Calculated properties

At the DFT-r2SCAN level, IrPtRhTi [Pmmm] shows a volume of 14.3 Å³ per atom.

According to DFT-r2SCAN, C2GdRu [Cmcm] has a volume of 13.2 Å³ per atom.

According to DFT-r2SCAN, BaNiP2Ti [I-4m2] has a volume of 20.2 Å³ per atom.

At the DFT-r2SCAN level, AsCrNdO [P4/nmm] shows a volume of 18.1 Å³ per atom. Experimentally, AsCrNdO (P4/nmm) has a volume of 17.49 Å³/atom (300 K, diffraction).

According to DFT-r2SCAN, Na3PuS6Ti2 [C2/m] has a volume of 20.2 Å³ per atom.

According to DFT-r2SCAN, H2NpO6Sc [P-1] has a volume of 11.5 Å³ per atom.

According to r2SCAN+rVV10, C8H10N2O4 [P-1] has a volume of 8.5 Å³ per atom. In experiments on C8H10N2O4 (P-1), the volume is 8.93 Å³/atom (100 K, diffraction).

According to DFT-r2SCAN, BLiSi2 [P4_2/nmc] has a volume of 12.8 Å³ per atom.